First-principles data

We ran PBE on YSc3In2N6 (Cm, #8) (under uniaxial strain of -1.5% in the [100] direction) and found that its cell volume per atom is 12.5 Å^3/atom.
We ran PET-MAD-S 1.6 (machine-learned potential) on wurtzite germanium carbide (P6_3mc, #186) (wurtzite starting geometry) (remark: doubtful: it includes the strain energy of another functional's geometry) and found that its ΔEf is 0.36 eV/atom.
When KFe2As2 (I4/mmm, #139) (under uniaxial strain of -1.5% in the [110] direction) is calculated with PBE, the a-axis length is 3.700 angstrom, the lattice constant c is 14.39 angstrom, the density is 5.069 g/cm³, the mean nearest-neighbour distance is 2.552 angstrom, the d_min(K–first shell) is 3.373 angstrom and the first-shell K bond distance (max.) is 4.045 angstrom. Measurements on unstrained KFe2As2 (ThCr2Si2-type tetragonal (122-type), I4/mmm) find a = 3.841, c = 13.837 Å (powder).
When La2LuAlO6 (C2/m, #12) (uniaxial strain ∥ [010]: -3.6%, transverse dimensions constant) is calculated with PET-OMat-S (machine-learned potential), the ΔE vs. the undeformed cell is 14.84 meV atom⁻¹ and the uniaxial stress (+ tensile, − compressive) is -10.65 GPa.
We ran PBEsol on Zn3SeTe2 (C222_1, #20) and found that its cell volume per atom is 25.8 Å^3/atom.
When zinc rhodate (Fd-3m, #227) (biaxial ε∥ = -1%, (001) plane) is calculated with CHGNet 0.3.0 (machine-learned potential), the cell volume per atom is 11.5 Å^3/atom. As measured, unstrained ZnRh2O4 (Fd-3m) has a volume of 11.12 Å³/atom (diffraction).
When BaSrHf2O6 (I-42m, #121) is calculated with r2SCAN, the calculated band gap Eg is 4.49 eV.
When B5P3As2 (R3m) is calculated with LDA, the cell volume per atom is 12.1 Å^3/atom.